Simulation summary

When Sn2GeSiO8 (Pmmm, no. 47) (under biaxial strain of -1% in the (100) plane) is calculated with DFT-r2SCAN, the unit-cell edge length a is 3.023 Å, the b-axis length is 6.386 Å, the unit cell dimension c is 6.409 Å, the crystallographic density D_x is 6.257 g/cm3, the average distance from each atom to its closest neighbor is 1.899 Å and the smallest first-neighbour distance of silicon is 1.881 Å.

We ran DFT (LDA) on antiferrodistortive strontium titanate and found that its E_form is -3.60 eV per atom. As measured, SrTiO3 (Pm-3m) has a formation enthalpy of -1671 kJ/mol (298 K, Kubaschewski's thermochemical tables).

We ran revPBE on InGa2P3 (R3) (at 3 GPa) and found that its electron effective mass m* is 0.11 m_0.

We ran HSE06@PBE on Li2GaAlO4 (C2/m, no. 12) (+3% biaxial strain in (001), no Poisson relaxation) and found that its theoretical direct gap E_g,dir is 5.981 eV.

When In2Al2N3Sb (P3m1, no. 156) (under biaxial strain of -2% in the (0001) plane) is calculated with rev-vdW-DF2, the mean atomic volume is 16.1 Å³ per atom.

When an isolated sheet of PbTiBr6 (uniaxial Δa/a_0 = +3.2%, with a the shortest lattice vector) is calculated with GLLB-SC, the theoretical direct gap E_g,dir is 2.468 eV.

We ran DFT-r2SCAN on bcc lithium and found that its electronic density of states near the Fermi level (within about 0.2 eV) is 0.437 states/eV per atom and its mean Fermi velocity ⟨v_F⟩ is 9.312 10⁵ m/s.

We ran DFT-PBEsol on Al3PAs2 (P3m1, no. 156) (under biaxial strain of +1.5% in the (0001) plane) and found that its (0001) out-of-plane strain is -0.798 %.

When Mo2Al (Fm-3m, no. 225) is calculated with SevenNet-l3i5 (machine-learned potential), the E_form is 0.65 eV per atom.

We ran DFT-PBEsol on In2Ga3Al3N8 (Pm) (-1% biaxial strain in the (100) plane) and found that its longest In bond length in the first coordination shell is 2.144 Å and its (100) out-of-plane strain is 0.848 %.

We ran DFT (LDA) on Y2InGaO6 (P-6m2) (+2% uniaxial strain along [11-20]) and found that its electron effective mass m* is 0.37 m_0.

We ran WC on Sr2ZrTiO6 (Fm-3m, no. 225) and found that its theoretical direct gap E_g,dir is 2.446 eV.

When rock-salt NaCl (Fm-3m) (at 2 GPa) is calculated with HSE06@PBE, the theoretical direct gap E_g,dir is 6.795 eV. In experiments on NaCl (NaCl structure, Fm-3m) at ambient pressure, the band gap is 8.6 eV.

We ran EAM (force field) on NiAl7 (Cmmm, no. 65) and found that its incompressibility is 88 GPa.

When Al4PAs3 (Amm2, no. 38) is calculated with DFT-PBEsol, the softest optical mode frequency at q = 0 (negative if unstable) is 70.85 cm^-1.

When YZnTlC2 (P-4m2, no. 115) is calculated with SevenNet-0 (machine-learned potential), the softest optical mode frequency at q = 0 (negative if unstable) is -41.14 cm^-1.

When Ba2BiVO6 (I4/m, no. 87) is calculated with DFT-PBEsol, the unit-cell edge length a is 5.896 Å, the unit cell dimension c is 8.410 Å, the crystallographic density D_x is 7.163 g/cm3 and the average distance from each atom to its closest neighbor is 2.114 Å.

We ran RPBE on SnSi7C8 (P3m1, no. 156) (+1.6% biaxial strain in (0001), no Poisson relaxation) and found that its theoretical energy band gap is 1.15 eV.

When Tl2Al2SO3 (R-3m) is calculated with SevenNet-0 (machine-learned potential), the E_form is -1.83 eV per atom.

We ran DFT-r2SCAN on Sc5InN6 (P2/m, no. 10) (ε_[010] = -1%, uniaxial) and found that its theoretical energy band gap is 0.88 eV.

We ran DFT (LDA) on B2 RuGa (Pm-3m, no. 221) and found that its mean atomic volume is 13.1 Å³ per atom. In the lab, it shows a volume of 13.64 Å³/atom (diffraction).

We ran DFT-PBE on GeSi3O8 (C2) (-2.25% biaxial strain in the (001) plane) and found that its theoretical direct gap E_g,dir is 4.713 eV.

When an isolated sheet of HfZrS2Se2 (biaxially strained in plane by +1.5%) is calculated with SevenNet-l3i5 (machine-learned potential), the strain energy per atom is 4.379 meV atom⁻¹ and the mean in-plane 2D stress (positive = tensile) is 1.129 N/m.

When Li2NbTaO6 (R-3, no. 148) (R-3 atomic arrangement with 100% mixed pairs) is calculated with DFT-PBE, the directional harmonic mean hole mass ⟨1/m_h*⟩⁻¹ is 1.820 m_0 and the energy difference ΔE with respect to the R3 ordered configuration is 0.552 meV atom⁻¹.